{"compound": "matlockite-type SrClF", "space_group": "P4/nmm", "method": "rev-vdW-DF2", "volume [Å³/atom]": 19.7, "experiment": "volume = 19.74 Å³/atom (diffraction)"}
{"compound": "chalcopyrite AgAlSe₂", "space_group": "I-42d", "method": "HSEsol", "volume [Å³/atom]": 24.0, "experiment": "volume = 23.83 Å³/atom (diffraction)"}
{"compound": "ordered In₀.₅Al₀.₅P", "space_group": "I-42d", "method": "DFT-PBE", "volume [Å³/atom]": 23.4}
{"compound": "Ba₂V₄Te₃O₁₈", "space_group": "C2/c", "method": "r2SCAN+D4", "volume [Å³/atom]": 14.9, "experiment": "volume = 15.09 Å³/atom (293 K, diffraction)"}
{"compound": "CsLu₇Se₁₁", "space_group": "Cmce", "method": "AM05", "volume [Å³/atom]": 28.1, "experiment": "volume = 28.19 Å³/atom (293 K, diffraction)"}
{"compound": "Ce₃Pd₃Bi₄", "space_group": "I-43d", "method": "r2SCAN+D3", "volume [Å³/atom]": 25.2}
{"compound": "santarosaite (CuB₂O₄)", "method": "r2SCAN+D4", "volume [Å³/atom]": 8.8, "experiment": "volume = 8.90 Å³/atom (diffraction)"}
{"compound": "diamond cubic Si", "space_group": "Fd-3m", "method": "r2SCAN0", "volume [Å³/atom]": 20.0, "experiment": "volume = 20.02 Å³/atom (298 K, diffraction)"}
{"compound": "cubic KMnF₃", "method": "DFT-HSE06", "volume [Å³/atom]": 14.9, "experiment": "volume = 14.65 Å³/atom (293 K, diffraction)"}
{"compound": "AlSb", "space_group": "F-43m", "method": "MS2", "volume [Å³/atom]": 29.6, "experiment": "volume = 28.86 Å³/atom (diffraction)"}
{"compound": "tetragonal spinel LiZnNbO₄", "method": "DFT-PBE", "volume [Å³/atom]": 11.4, "experiment": "volume = 11.09 Å³/atom (diffraction)"}
{"compound": "Ni₃Sn₄", "space_group": "C2/m", "method": "vdW-DF2", "volume [Å³/atom]": 20.6, "experiment": "volume = 17.86 Å³/atom (diffraction)"}
{"compound": "K3CdB5O10", "space_group": "P21/c", "method": "HSE06+D3", "volume [Å³/atom]": 13.2, "experiment": "volume = 13.75 Å³/atom (296 K, diffraction)"}
{"compound": "tetragonal BaMoO₄", "method": "r2SCAN0", "volume [Å³/atom]": 16.6, "experiment": "volume = 16.67 Å³/atom (298 K, diffraction)"}
{"compound": "Fe2P-type Pd₂Ge", "method": "DFT-HSE06", "volume [Å³/atom]": 15.0}
{"compound": "Na₂SrGeS₄", "space_group": "R3c", "method": "optB86b-vdW", "volume [Å³/atom]": 23.1, "experiment": "volume = 23.15 Å³/atom (296 K, diffraction)"}
{"compound": "BaHo2ZnO5", "space_group": "Pnma", "method": "DFT (LDA)", "volume [Å³/atom]": 12.9, "experiment": "volume = 13.87 Å³/atom (diffraction)"}
{"compound": "H3PO4", "space_group": "P21/c", "method": "r2SCAN+D4", "volume [Å³/atom]": 9.6, "experiment": "volume = 10.04 Å³/atom (295 K, diffraction)"}
{"compound": "Rb₄Ge(P₂Se₆)₂", "space_group": "Pca2₁", "method": "RPBE", "remark": "it relaxed far from the starting structure", "volume [Å³/atom]": 39.1, "experiment": "volume = 30.18 Å³/atom (293 K, diffraction)"}
{"compound": "Tl₂Hg₃S₄", "space_group": "C2/c", "method": "r2SCANh", "volume [Å³/atom]": 26.9, "experiment": "volume = 25.07 Å³/atom (293 K, diffraction)"}
{"compound": "AgAsSe₂", "space_group": "R-3m", "method": "RPBE", "volume [Å³/atom]": 22.7, "experiment": "volume = 22.54 Å³/atom (diffraction)"}
{"compound": "Th3P4-type La₃S₄", "method": "PBE0", "volume [Å³/atom]": 23.6, "experiment": "volume = 23.76 Å³/atom (diffraction)"}
{"compound": "rock-salt LaTe", "space_group": "Fm-3m", "method": "PBE0", "volume [Å³/atom]": 33.6, "experiment": "volume = 33.11 Å³/atom (diffraction)"}
{"compound": "β-UO₃", "method": "DFT-PBE", "volume [Å³/atom]": 15.9, "experiment": "UO3 (Pm-3m): volume = 17.82 Å³/atom (diffraction)"}